{"formula": "rhombohedral Ag2PSe3", "sg": "R-3", "xc": "HSE", "calculated VBM–CBM gap [eV]": 1.47}
{"formula": "Ti3Sn", "sg": "Cmcm", "xc": "GGA-PBE", "bulk elastic modulus [GPa]": 114}
{"formula": "triclinic NaLiAs2S4", "sg": "P1", "xc": "r²SCAN", "atomic volume [Å³ per atom]": 21.9}
{"formula": "orthorhombic K3NbAs2", "sg": "Ibam", "xc": "r²SCAN", "E_f [eV atom⁻¹]": -0.53}
{"formula": "rhombohedral Tl2Hf(BO3)2", "sg": "R-3m", "xc": "r2SCAN+rVV10", "density [g/cm³]": 7.67, "energy above the lowest-energy combination of other phases [meV atom⁻¹]": -6, "cohesive energy of the solid [eV atom⁻¹]": 6.24}
{"formula": "tetragonal NiAl2", "sg": "I4/mcm", "xc": "GGA-PBE", "calculated VBM–CBM gap [eV]": 0.00}
{"formula": "orthorhombic SrRhO3", "sg": "Imma", "xc": "r²SCAN", "density [g/cm³]": 6.53, "energy above the lowest-energy combination of other phases [meV atom⁻¹]": 27, "cohesive energy of the solid [eV atom⁻¹]": 4.98, "density of states at the Fermi energy [per eV per atom]": 0.42}
{"formula": "rhombohedral Rb2Ac2SeS3", "sg": "R3m", "xc": "r2SCAN+rVV10", "atomic volume [Å³ per atom]": 33.3}
{"formula": "K3AcBr6", "sg": "R-3", "xc": "r2SCAN0", "calculated direct band gap [eV]": 6.95, "density [g/cm³]": 3.15, "energy above the lowest-energy combination of other phases [meV atom⁻¹]": 49}
{"formula": "rhombohedral Cs2Au3Se2Cl", "sg": "R-3m", "xc": "GGA-PBE", "density [g/cm³]": 5.79, "energy above the lowest-energy combination of other phases [meV atom⁻¹]": 48, "cohesive energy of the solid [eV atom⁻¹]": 2.98}
{"formula": "monoclinic LiIO4", "sg": "P2/c", "case": "species: O2, start: crystal", "xc": "rev-vdW-DF2", "remark": "the crystal is unstable", "energy required to liberate one O2 molecule [eV per molecule]": -1.36}
{"formula": "cubic RbWO3", "sg": "Pm-3m", "xc": "r²SCAN", "bulk elastic modulus [GPa]": 220}
{"formula": "tetragonal Na4MgMn3As4", "sg": "P-42m", "xc": "GGA-PBE", "net spin moment [μ_B/atom]": 0.00}
{"formula": "orthorhombic ScInN2", "sg": "Pmn21", "xc": "r²SCAN", "net spin moment [μ_B/atom]": 0.00}
{"formula": "Nb2CH", "sg": "P3m1", "xc": "r²SCAN", "net spin moment [μ_B/atom]": 0.00}
{"formula": "half-Heusler LiCaAs", "sg": "F-43m", "xc": "r2SCAN+rVV10", "net spin moment [μ_B/atom]": 0.00}
{"formula": "K3YbV2O8", "sg": "P-3m1", "xc": "the free ion's multiplets", "300 K effective moment of the f-block ion in the free-ion limit [μ_B]": 4.5}
{"formula": "monoclinic Mg3Br4Cl2", "sg": "C2/m", "xc": "r2SCAN+rVV10", "atomic volume [Å³ per atom]": 25.2}
{"formula": "monoclinic CeMg8Zn", "sg": "C2/m", "xc": "r²SCAN", "E_f [eV atom⁻¹]": -0.01}
{"formula": "PaCI", "sg": "R-3m", "xc": "HSE", "calculated VBM–CBM gap [eV]": 1.09}
{"formula": "trigonal Ti5Ru7Sn3", "sg": "P3m1", "xc": "r²SCAN", "density [g/cm³]": 9.40, "energy above the lowest-energy combination of other phases [meV atom⁻¹]": 58, "cohesive energy of the solid [eV atom⁻¹]": 5.77, "density of states at the Fermi energy [per eV per atom]": 0.09}
{"formula": "monoclinic KAuI3", "sg": "P21/c", "xc": "HSE", "calculated direct band gap [eV]": 0.89}
{"formula": "AlO(OH)", "sg": "Pmn21", "experiment": "volume 7.05 Å³/atom (diffraction)", "xc": "r2SCAN+U", "atomic volume [Å³ per atom]": 7.0}
{"formula": "AlPS4", "sg": "P222", "xc": "r2SCAN+rVV10", "net spin moment [μ_B/atom]": 0.00}